Computed values

ScInN2 (Pmm2) / DFT (PBEsol) (remark: doubtful) / orientationally averaged effective hole mass (harmonic average) 0.775 m_0
Sn2ZrSe3Te3 (P3m1) / PBE+D3(BJ) / ρ 6.380 g/cm³ / average distance from each atom to its closest neighbor 2.794 Å / a 3.895 Å / length of lattice vector c 18.79 Å / average distance from the Zr site to its 6 nearest neighbors 2.801 Å
Ga2PSb (R3m), -3% biaxial strain in the (0001) plane / PET-MAD-S 1.6 (machine-learned potential) / cell volume per atom 23 Å³ per atom
Bi2S3, ultrathin sheet / DFT (PBE) / electron affinity 5.4 eV
P-AuBr / PBE+D3(BJ) (remark: without LO-TO splitting) / maximum zone-center phonon frequency (no LO-TO splitting) 240 cm-1
AgP2BiSe6, ultrathin sheet / DFT (PBE) / lowest Γ-point phonon frequency excluding acoustic modes (imaginary reported as negative) 15.63 cm-1
Y2InGaN4 (R3m) / PET-OMat-S+D3(BJ) (machine-learned potential) / heat of formation -0.9 eV atom⁻¹
Ge2Si3 (R-3m) / PET-OMat-S (machine-learned potential) / lowest Γ-point phonon frequency excluding acoustic modes (imaginary reported as negative) 58.18 cm-1
orthorhombic tridymite (SiO2) (C222_1) / Tersoff (force field) / cell volume per atom 16 Å³ per atom [experiment: volume = 15.08 Å³/atom (diffraction)]
SnMoS2Se2 (P3m1) / r2SCAN+rVV10 / density of states within about 0.4 eV of the Fermi energy 0.168 states/eV per atom
Nb2CGe MAX phase (P6_3/mmc) / DFT-LDA / density of states within about 0.2 eV of the Fermi energy 0.366 states/eV per atom
MnFe2NiB2 (Fmm2), +1.8% shear strain between [100] and [010] / DFT (r2SCAN) / calculated energy band gap 0.0 eV
Sr2HfSnO6 (P4/m) / SevenNet-l3i5 (machine-learned potential) / elastic stiffness constant C44 88.53 GPa / νH 0.253 / longitudinal wave velocity of the polycrystalline aggregate 6.312 km/s / speed of sound (shear waves, polycrystal) 3.631 km/s / Debye characteristic temperature from elastic data 499.5 K
PdCu5 (C2/m), +0.8% biaxial strain in the (010) plane / DFT (PBE) / density of states within about 0.2 eV of the Fermi energy 0.315 states/eV per atom / E_strain 1.067 meV per atom / mean in-plane stress σ∥ (positive = tensile) 1.762 GPa
Mo, started as Fmmm / revPBE / density of states within about 0.2 eV of the Fermi energy 0.629 states/eV per atom / mean Fermi velocity ⟨vF⟩ 7.648 10⁵ m/s / structural energy difference ΔE relative to the bcc phase -0.05 meV per atom
KCo2Se2 (I4/mmm), at 1.5 GPa / DFT (PBE) / density of states within about 0.2 eV of the Fermi energy 0.781 states/eV per atom / spin polarization P close to the Fermi level 33.82 % / highest spin moment of any atom 0.888 μ_B [experiment: KCo2Se2 (I4/mmm) at ambient pressure: ordered moment = 0.72 μB (single crystal, for Co, SQUID-VSM magnetisation)]
HfSnGe2O8 (I-4) / DFT (PBEsol) / ρ 7.660 g/cm³ / average distance from each atom to its closest neighbor 1.838 Å / a 4.834 Å / length of lattice vector c 10.59 Å / average distance from the Sn site to its 8 nearest neighbors 2.198 Å
Sn2PbSi (P2_1/m) / DFT (r2SCAN) (remark: without LO-TO splitting) / maximum zone-center phonon frequency (no LO-TO splitting) 327 cm-1
ferroelectric LiTaO3 / DFT (PBE) / a 5.193 Å / length of lattice vector c 13.93 Å / ρ 7.226 g/cm³ / average distance from each atom to its closest neighbor 1.956 Å / shortest interatomic distance involving Ta 1.929 Å [experiment: a = 5.153, c = 13.755 Å (rhombohedral), density = 7.454 g/cm³ (R3c)]
SrMg2N2 (P4mm), -1.5% uniaxial strain along [100] / TPSS / calculated direct gap Eg,dir 1.526 eV
NaNiSe2 (C2/c), -2% biaxial strain in the (001) plane / DFT (PBEsol) / density of states within about 0.2 eV of the Fermi energy 0.596 states/eV per atom / E_strain 3.543 meV per atom / mean in-plane stress σ∥ (positive = tensile) -1.411 GPa
Ba2ZrSnO6 (P4/mmm), +3% uniaxial strain along [001] / PET-MAD-S 1.6 (machine-learned potential) / E_strain 10.04 meV per atom / σ (uniaxial, tension positive) 7.062 GPa
hawleyite (CdS), at 4 GPa / DFT (PBEsol) / cell volume per atom 23 Å³ per atom [experiment: CdS (F-43m) at ambient pressure: volume = 24.81 Å³/atom (diffraction)]
Ag2CuAl (P3m1), at 5 GPa / DFT (r2SCAN) / density of states within about 0.2 eV of the Fermi energy 0.183 states/eV per atom